We ran r2SCAN on SrFe2O(BO3)2 in R-3 and found that its net spin moment is 0.00 Bohr magnetons per atom.
We ran rev-vdW-DF2 on PtTa2S6 in C2/m and found that its net spin moment is 0.00 Bohr magnetons per atom.
We ran r2SCAN+rVV10 on Sr(SeCN)2 in C2/c and found that its net spin moment is 0.00 Bohr magnetons per atom.
When NaCu4GaO4 in I41/a is calculated with r2SCAN, the net spin moment is 0.00 Bohr magnetons per atom.
When Th2RuSi3 in Imm2 is calculated with r2SCAN, the net spin moment is 0.00 Bohr magnetons per atom.
When CoS2 in P-3m1 is calculated with r2SCAN+rVV10, the net spin moment is 0.00 Bohr magnetons per atom. Experiment gives CoS2 (cubic pyrite, Pa-3) a saturation moment per atom of 0.3167 μB (single crystal, 2 K, SQUID magnetometry).
When Pt3O4 in Pm-3n is calculated with r2SCAN, the net spin moment is 0.00 Bohr magnetons per atom.
When Hg2TeBr6 in P1 is calculated with r2SCAN+rVV10, the net spin moment is 0.00 Bohr magnetons per atom.
We ran PBE on Cs2CuBi in Cmcm and found that its net spin moment is 0.00 Bohr magnetons per atom.
We ran r2SCAN on NaReN2 in R-3m and found that its net spin moment is 0.00 Bohr magnetons per atom.
When NaVSi2O6 in C2/c is calculated with r2SCAN, the net spin moment is 0.00 Bohr magnetons per atom.
When rocksaline MgWN2 is calculated with r2SCAN+rVV10, the net spin moment is 0.00 Bohr magnetons per atom.